Formula; Space group; Case; Theory; Result; experiment
AlCdCuS3; No. 8; -; r²SCAN; lowest zone-centre optic mode frequency (negative when imaginary) 59.79 cm^-1; -
ordered AgIn0.5Ga0.5Se2; No. 82; -; GGA-PBEsol; "c44 21.75 GPa; νH 0.370; longitudinal sound velocity vl (polycrystalline) 3.700 km/s; polycrystalline shear wave velocity 1.683 km/s; Debye temperature derived from elastic moduli 191.2 K"; -
InTe; Fm-3m; -3% uniaxial strain along [111]; HISS; theoretical E_gap 0.00 eV; unstrained InTe (I4/mcm): band gap = 0.22 eV (polycrystal, optical absorption)
BiGa2Sb; No. 115; -; r²SCAN; "volumetric mass density 6.422 g/cm^3; average nearest-neighbor distance ⟨dNN⟩ 2.689 Å; mean bond length at the Sb site for 4-fold coordination 2.676 Å; mean bond length at the Bi site for 4-fold coordination 2.730 Å"; -
AsAuSb; No. 156; -; r²SCAN+D4; volume per atom 21.7 Å3/atom; -
Se2Te; No. 166; under biaxial strain of +2% in the (0001) plane; HSE06+D3(BJ); theoretical E_gap 0.22 eV; -
L10 AlTi; -; -; PBEsol+DMFT; "largest lasting magnetic moment of any d shell in the paramagnetic regime 0.299 μB; largest instantaneous d-shell moment m_inst 1.660 μB; quasi-particle mass in units of the bare band mass 1.298"; -
Al2Ru7; No. 164; fixed Fe7Al2 cell; OFR2; magnetization M 0.13 μB per atom; -
Br3CsPb; No. 140; under biaxial strain of +1.6% in the (110) plane; MACE-MPA-0 (machine-learned potential); "strain energy per atom 2.762 meV/atom; mean in-plane stress σ∥ (positive = tensile) 0.641 GPa"; -
AlPt4Ti; No. 65; under biaxial strain of +2% in the (001) plane; PET-MAD-S 1.6 (machine-learned potential); "strain energy per atom 7.505 meV/atom; mean in-plane stress σ∥ (positive = tensile) 3.847 GPa"; -
Cd4PbSe3Te2; No. 8; -; GGA-PBEsol; "polycrystalline shear wave velocity 1.160 km/s; Debye temperature derived from elastic moduli 123.3 K"; -
Se8Sn3Te; No. 166; -; HSE06+D3(BJ); "c44 12.87 GPa; νH 0.262"; -